Computed values

intermetallic Ag2CuSn in Pmmn, (100) face, 4.7 Å thick
functional: PET-MAD-S 1.6 (machine-learned potential)
surface formation energy: 0.8 J/m^2

VW2Si6 in C2/m, (010) surface, 6.7 Å film
functional: r2SCAN+SOC
near-Fermi-level density of states (DOS, window half-width ≈ 0.2 eV): 0.803 states/eV per atom

sodium tantalum niobium oxide (Na2TaNbO6) in P4/m
functional: GGA-PBE
Hill shear modulus: 111.2 GPa
Hill-averaged Young's modulus: 264.4 GPa
highest Gamma-point phonon wavenumber of the calculated cell: 874.5 1/cm

tetragonal SrTiO3, (100) face, 11.0 Å thick
functional: GGA-PBEsol
VBM depth below vacuum: 6.3 eV
observed: SrTiO3 (cubic perovskite, Pm-3m): ionisation energy 7.5 eV ((001) face, photoelectron spectroscopy)

potassium cobalt oxide (KCoO2) in Cmme, Sr on the K site, substituted fraction x = 1/8
functional: GGA-PBEsol
remark: doubtful
net μ_spin per cell: 0.159 μB
largest local magnetic moment (spin contribution): 2.510 μB

gallium aluminum arsenide (GaAl3As4) in Cm, (010) face, 6.0 Å thick
functional: HSE06@PBE
VBM depth below vacuum: 5.8 eV

C2 Hf2 N3 Zr3 in Immm, (010) face, 4.6 Å thick
functional: GGA-PBEsol
surface formation energy: 1.9 J/m^2

S1 Se1 Zr1 in P63mc, ultrathin sheet, 4L
functional: GGA-PBE
remark: doubtful
E_vac − E_CBM: 5.7 eV